Al2Y3InN6 [P3m1]; SevenNet-0 (machine-learned potential) (remark: without LO-TO splitting); top optical phonon 695 cm-1
BiSb3Se6 [R3m]; LDA (remark: without LO-TO splitting); top optical phonon 206 cm-1
ordered Ga0.5Al0.5As0.5Sb0.5 [P3m1], -1.5% equibiaxial strain in (0001), other strain components zero; GGA-PBE (remark: without LO-TO splitting); top optical phonon 354 cm-1
NbSiC2 [Pm]; PET-OMAD-S (machine-learned potential) (remark: without LO-TO splitting); top optical phonon 774 cm-1
zincblende AlAs; PET-OMat-S (machine-learned potential) (remark: without LO-TO splitting); top optical phonon 347 cm-1; vs expt.: highest zone-centre phonon 363 cm⁻¹ (zinc blende, Raman)
ordered Ga0.5Al0.5P [R3m], (0001) plane strained biaxially by +1.5%; GGA-PBEsol (remark: without LO-TO splitting); top optical phonon 424 cm-1
MoNb2ZrN4 [P-3m1]; PET-OMAD-S (machine-learned potential) (remark: without LO-TO splitting); top optical phonon 564 cm-1
RuMoV2 [Fm-3m], at 1.5 GPa; r²SCAN (remark: without LO-TO splitting); top optical phonon 258 cm-1
Zr2PbBaO6 [P4mm]; GGA-PBEsol (remark: without LO-TO splitting); top optical phonon 732 cm-1
CdI2, isolated sheet, under an in-plane biaxial strain of +3%; SevenNet-0 (machine-learned potential) (remark: without LO-TO splitting); top optical phonon 109 cm-1
zinc-blende CdSe [F-43m], +3% uniaxial strain along [001]; bond-order (force field) (remark: without LO-TO splitting); top optical phonon 225 cm-1; vs expt.: unstrained CdSe (zincblende, F-43m): zone-centre TO phonon 169 cm⁻¹ (300 K)
SnCaO2 [P4mm]; optB88-vdW (remark: without LO-TO splitting); top optical phonon 431 cm-1
InTe [Fm-3m], (001) plane strained biaxially by -1%; r²SCAN (remark: without LO-TO splitting); top optical phonon 94 cm-1
BiMgCaF [P4/nmm]; PET-MAD-S 1.6 (machine-learned potential) (remark: without LO-TO splitting); top optical phonon 307 cm-1
Rb2CaH4 [I4/mmm], -2% biaxial strain in the (110) plane; r²SCAN (remark: without LO-TO splitting); top optical phonon 1198 cm-1
BaSrTi2O6 [Cm], +4.5% biaxial strain in the (001) plane; GGA-PBEsol (remark: without LO-TO splitting); top optical phonon 745 cm-1
As2SeTe2 [R-3m]; PET-OMAD-S+D3(BJ) (machine-learned potential) (remark: without LO-TO splitting); top optical phonon 213 cm-1
SnS2 [P42/nmc]; PET-MAD-S 1.6+D3(BJ) (machine-learned potential) (remark: without LO-TO splitting); top optical phonon 382 cm-1; vs expt.: SnS2 (P-3m1): highest zone-centre phonon 339 cm⁻¹ (single crystal, room-temperature far-infrared reflectivity)
Pb2SeTe [P3m1]; MACE-MPA-0 (machine-learned potential) (remark: without LO-TO splitting); top optical phonon 110 cm-1
Pt2Fe [I4/mmm]; r²SCAN (remark: without LO-TO splitting); top optical phonon 263 cm-1
BiTh2N2 [I4/mmm]; PET-OMat-S (machine-learned potential) (remark: without LO-TO splitting); top optical phonon 538 cm-1
SnLiMg [F-43m]; PET-OMat-S (machine-learned potential) (remark: without LO-TO splitting); top optical phonon 374 cm-1
VNbAsP [Imm2]; PET-OMat-S (machine-learned potential) (remark: without LO-TO splitting); top optical phonon 365 cm-1
ordered GaTe0.25Se0.75 [P3m1]; LDA (remark: without LO-TO splitting); top optical phonon 304 cm-1